- ordered Sn<sub>0.25</sub>Si<sub>0.75</sub>O<sub>2</sub> (Fmm2, orthorhombic): rigid-ion Morse (force field) (remark: without LO-TO splitting) ω<sub>max</sub>(Γ) 1058 cm-1
- VPtNi (Imm2, orthorhombic), uniaxial strain ∥ [100]: -1%: MACE-MPA-0 (machine-learned potential) mean atomic volume 13.2 Å³ per atom
- tin hafnium ruthenium oxide Sn2HfRuO6 (C2/m): SevenNet-0 (machine-learned potential) modulus of rigidity (Hill average) 56.99 GPa, Young's modulus (Voigt–Reuss–Hill average) 144.8 GPa, polycrystalline Poisson's ratio ν (Hill average) 0.271, isotropic aggregate V<sub>P</sub> 4.838 km s⁻¹, polycrystalline transverse sound velocity 2.712 km s⁻¹, Debye temperature from elastic constants 380.9 K
- ZrNbTi<sub>2</sub>Si<sub>4</sub> (Pmm2, orthorhombic): DFT-LDA (remark: doubtful: it includes the strain energy of another functional's geometry) formation energy from the elements -0.55 eV atom⁻¹
- HfTe2 (P-3m1): PBE+D3(BJ) C<sub>13</sub> 13.93 GPa, C<sub>33</sub> 55.38 GPa, C<sub>44</sub> 22.60 GPa
- InGaAl2Sb4 (Cm): GGA-PBE (remark: without LO-TO splitting) ω<sub>max</sub>(Γ) 300 cm-1
- ordered Si<sub>0.5</sub>Ge<sub>0.5</sub> (Pmma, orthorhombic), (100) plane strained biaxially by +2.4%, remaining dimensions unchanged: PET-MAD-S 1.6 (machine-learned potential) (remark: without LO-TO splitting) ω<sub>max</sub>(Γ) 460 cm-1 [experiment: Si0.5Ge0.5 (diamond-type random alloy, Fd-3m): highest zone-centre phonon 490 cm⁻¹ (film, 300 K, Raman scattering)]
- In2GaAlO6 (P-6m2), +1.5% shear strain between [0001] and [11-20]: PW91 (remark: doubtful) hole effective mass m<sub>h</sub>* harmonically averaged over directions 1.797 m_0
- PdRhCo<sub>4</sub>Pt<sub>2</sub> (P2/m, monoclinic): MACE-MPA-0 (machine-learned potential) mean atomic volume 13.5 Å³ per atom
- ZnGeN<sub>2</sub> (P3m1, trigonal), +2.4% uniaxial deformation along [11-20], cell otherwise fixed: DFT-LDA strain-induced change in total energy 5.478 meV per atom, tension-positive uniaxial stress 6.283 GPa
- ordered Ge<sub>0.5</sub>Si<sub>0.5</sub>C (Pmm2, orthorhombic): DFT-LDA mean density of states in a window of roughly ±0.2 eV centred on E<sub>F</sub> 0.268 states/eV per atom, mean magnitude of the group velocity on the Fermi surface 7.363 10⁵ m/s
- WNbC2 (P4/mmm), on the lattice of TaNbC2: r2SCAN meta-GGA Debye temperature from elastic constants 589.4 K
- Se (Pm-3m): vdW-DF-cx mean atomic volume 23.2 Å³ per atom [experiment: Se (P21/c): volume 28.47 Å³/atom (173 K, diffraction)]
- Ta<sub>2</sub>Zr<sub>3</sub>C<sub>5</sub> (P-6m2, hexagonal): GGA-PBEsol mean atomic volume 12.4 Å³ per atom
- Ga3Al3NAs5 (Pmm2), -0.8% biaxial strain in the (001) plane: GGA-PBE calculated lowest direct band-gap energy E<sub>dir</sub> 0.500 eV
- AgLiCl<sub>2</sub> (R-3m, rhombohedral), uniaxial strain ∥ [0001]: +0.5%: PBE+D3 mean atomic volume 19.3 Å³ per atom
- BiSbSeTe<sub>2</sub> (P2<sub>1</sub>/m, monoclinic), (010) plane strained biaxially by +2.4%, remaining dimensions unchanged: PBE+D3(BJ) average nearest-neighbor distance 2.902 Å, minimum distance from Sb to its nearest neighbors 2.711 Å, longest Sb–neighbour distance in the first coordination sphere 3.321 Å
- SnGeSi (Pmm2), -1.5% uniaxial strain along [001]: r2SCAN meta-GGA mean density of states in a window of roughly ±0.4 eV centred on E<sub>F</sub> 0.069 states/eV per atom, strain-induced change in total energy 1.577 meV per atom, tension-positive uniaxial stress -1.249 GPa
- Hf<sub>5</sub>CuSn<sub>3</sub> (P6<sub>3</sub>/mcm, hexagonal): vdW-DF-cx mean density of states in a window of roughly ±0.4 eV centred on E<sub>F</sub> 0.706 states/eV per atom
- NbMoCo<sub>4</sub> (F-43m, cubic), uniaxial strain ∥ [111]: +3%: rSCAN mean density of states in a window of roughly ±0.2 eV centred on E<sub>F</sub> 1.643 states/eV per atom
- InGa<sub>2</sub>AlAs<sub>4</sub> (Pm, monoclinic), uniaxial strain ∥ [010]: +2.4%: GGA-PBEsol longest As–neighbour distance in the first coordination sphere 2.622 Å, average transverse strain -0.609 %
- ordered Ca<sub>0.5</sub>Ba<sub>0.5</sub>O<sub>2</sub> (P2<sub>1</sub>/c, monoclinic): MACE-MPA-0+D3(BJ) (machine-learned potential) mean atomic volume 15.4 Å³ per atom
- TaNbCo<sub>3</sub>Cu<sub>3</sub> (P-6m2, hexagonal), (11-20) plane strained biaxially by +2.4%, remaining dimensions unchanged: MACE-MPA-0 (machine-learned potential) strain-induced change in total energy 19.27 meV per atom, mean in-plane stress (negative in compression) 9.516 GPa
- MnNi3F8 (P2/m), -1.6% biaxial strain in the (001) plane: PET-OMat-S (machine-learned potential) strain-induced change in total energy 2.240 meV per atom, mean in-plane stress (negative in compression) -1.830 GPa